Compound, Space group, Functional, Remark, V/N [A^3/atom], measured
Ag3Cu4, I4/mmm, r2SCAN, -, 14.0, -
LaSc3Al4O12, Im-3m, MACE-MPA-0 (machine-learned potential), -, 10.0, -
V8Mo3WNi4, I4/mmm, r2SCAN+rVV10, -, 13.0, -
Cs₂Sb, Pnma, PET-MAD-S 1.6+D3(BJ) (machine-learned potential), -, 47.2, volume = 46.27 Å³/atom (diffraction)
CuAgIn₂Te₄, Pm, PBEsol, -, 31.4, -
SnGe3C4, Cm, r2SCAN, -, 17.8, -
Sr3As2P, P-62m, MACE-MPA-0 (machine-learned potential), -, 30.0, -
ScMo₂In₄, I4/mmm, PBEsol, -, 19.6, -
BaSrMg₂Ag₂, Fmm2, r2SCAN, -, 30.1, -
Hf5ZrCo2, Cm, HSE06, -, 19.5, -
BaSrMn2F12, R-3m, PBEsol, -, 12.9, -
Sr₂AsAt, R3̄m, PET-MAD-S 1.6 (machine-learned potential), -, 38.1, -
In₂ZrTe₃, C2/m, LDA, -, 29.6, -
La₂Pd₆Al, P3̄m1, PBEsol, -, 18.4, -
YPt₂Ge, P6₃/mmc, PBEsol, -, 18.2, -
LiBeAs, P63mc, HSE06, -, 13.2, LiBeAs (P4/nmm): volume = 14.57 Å³/atom (diffraction)
CuSbTe, Pnma, HSE06, -, 28.8, -
La₄NP₂Sb, Cmcm, MACE-MPA-0 (machine-learned potential), -, 28.3, -
CrCo₂, Cmcm, PBEsol, -, 10.2, -
MgHg₃SeTe₃, Pmm2, MACE-MPA-0 (machine-learned potential), -, 34.7, -
LaC₈, P6/mmm, PBEsol, -, 11.2, -
Y₄ScAs₅, I4/m, r2SCAN, -, 23.9, -
URuB₄, Cmmm, SevenNet-0 (machine-learned potential), -, 10.2, -
Au3In3S3Te2Se, Cm, PBEsol, -, 27.6, -
ordered Zr₀.₈Ti₀.₂Zn, P4/mmm, PBEsol, -, 17.2, -
Ta₄V₄Fe₃Co, P4/nbm, HSE12, doubtful: the cell isn't fully relaxed, 14.0, -
ZrPt2Si2, P4/nmm, r2SCAN, -, 16.1, -
Rh₃Cu₃Ni₂, Amm2, PBEsol, -, 12.1, -
AgNi₂Cu₂, Fmm2, r2SCAN, -, 12.3, -
AgSn₅Sb₄, I4/mmm, r2SCAN, -, 28.0, -
Zr₄Au₄AlGa₃, P4̄3m, r2SCAN+SOC, -, 20.5, -
YAgSn, P6₃mc, SevenNet-0 (machine-learned potential), -, 24.2, -